Simulation summary

hexagonal ScAl3C3 (space group #194), uniaxially strained by +0.5% along [0001] by DFT (PBEsol) → lattice parameter along the a axis 3.342 Å, c-axis lattice parameter 16.73 Å, ρ 3.324 g/cm^3, mean NN distance 2.062 Å, minimum distance from C to its nearest neighbors 1.930 Å, maximum first-shell C–neighbour separation r_max 2.058 Å; vs experiment: unstrained ScAl3C3 (P63/mmc): a = 3.355, c = 16.776 Å
CoCu (space group P-6m2) by DFT (PBE) → lattice parameter along the a axis 2.492 Å, c-axis lattice parameter 4.266 Å, ρ 8.864 g/cm^3, mean NN distance 2.492 Å
KScHf2O6 (space group Amm2), at 2.5 GPa by DFT (PBE) → lattice parameter along the a axis 8.169 Å, b 5.674 Å, c-axis lattice parameter 5.933 Å, ρ 6.486 g/cm^3, mean NN distance 2.090 Å, minimum distance from K to its nearest neighbors 2.838 Å
tetragonal Ru2CoNiSi8 (space group #99), 3 GPa by DFT (PBE) → lattice parameter along the a axis 3.766 Å, c-axis lattice parameter 11.71 Å, ρ 5.445 g/cm^3, mean NN distance 2.357 Å, minimum distance from Si to its nearest neighbors 2.290 Å, maximum first-shell Si–neighbour separation r_max 2.745 Å
LuAuSn (space group F-43m) by DFT (PBE) → lattice parameter along the a axis 6.660 Å, ρ 11.03 g/cm^3, mean NN distance 2.884 Å; vs experiment: a = 6.565 Å (MgAgAs type)
monoclinic Nb2W2S7Se (space group #6), uniaxially strained by -2.4% along [100] by PBE+D3(BJ) → lattice parameter along the a axis 5.491 Å, b 3.259 Å, c-axis lattice parameter 12.08 Å, ρ 6.583 g/cm^3, mean NN distance 2.423 Å, minimum distance from Se to its nearest neighbors 2.528 Å
monoclinic LaYTa2O8 (space group #3) by DFT (PBEsol) → lattice parameter along the a axis 5.198 Å, b 5.555 Å, c-axis lattice parameter 5.379 Å, ρ 7.730 g/cm^3, mean NN distance 1.992 Å, interaxial angle β in the conventional cell 96.95 degrees
orthorhombic Ho2Co3Ga9 (space group #63) by DFT (PBE) → lattice parameter along the a axis 12.72 Å, b 7.380 Å, c-axis lattice parameter 9.409 Å
rhombohedral zinc silicon nitride (space group #160), (0001) biaxial strain, ε = +0.8% by DFT (PBE) → lattice parameter along the a axis 3.114 Å, c-axis lattice parameter 15.61 Å, ρ 4.617 g/cm^3, mean NN distance 1.799 Å, minimum distance from N to its nearest neighbors 1.666 Å, maximum first-shell N–neighbour separation r_max 2.129 Å
trigonal InAl2P3 (space group #156) by DFT-LDA → lattice parameter along the a axis 3.933 Å, c-axis lattice parameter 9.643 Å, ρ 3.364 g/cm^3, mean NN distance 2.373 Å
cubic tetranickel nitride (space group #215) by DFT (PBEsol) → lattice parameter along the a axis 3.722 Å, ρ 8.014 g/cm^3, mean NN distance 1.733 Å, minimum distance from Ni to its nearest neighbors 1.733 Å, maximum first-shell Ni–neighbour separation r_max 1.733 Å
SnBr4 (space group P21/c) by r2SCAN+D3(BJ) → lattice parameter along the a axis 10.29 Å, b 6.943 Å, c-axis lattice parameter 10.40 Å, ρ 4.006 g/cm^3, mean NN distance 2.455 Å, interaxial angle β in the conventional cell 102.0 degrees; vs experiment: a = 10.59, b = 7.1, c = 10.66 Å (diffraction, on the paper's own axes), density = 3.7 g/cm³ (298 K)
orthorhombic Na2CrSiO5 (space group #59) by PBE+U → lattice parameter along the a axis 6.331 Å, b 6.619 Å, c-axis lattice parameter 5.178 Å
wurtzite CdS (space group P63mc) by DFT (PBEsol) → lattice parameter along the a axis 4.130 Å, c-axis lattice parameter 6.721 Å, ρ 4.833 g/cm^3, mean NN distance 2.525 Å; vs experiment: a = 4.139, c = 6.719 Å (X-ray diffraction), density = 4.826 g/cm³ (hexagonal, single crystal, 298 K)
tetragonal SnSi11 (space group #115), (001) biaxial strain, ε = +2% by DFT (PBEsol) → lattice parameter along the a axis 3.984 Å, c-axis lattice parameter 16.31 Å, ρ 2.743 g/cm^3, mean NN distance 2.398 Å, minimum distance from Si to its nearest neighbors 2.378 Å, maximum first-shell Si–neighbour separation r_max 2.548 Å
trigonal Cu2GaAlO4 (space group #164) by DFT (PBE) → lattice parameter along the a axis 2.948 Å, c-axis lattice parameter 11.48 Å, ρ 5.529 g/cm^3, mean NN distance 1.898 Å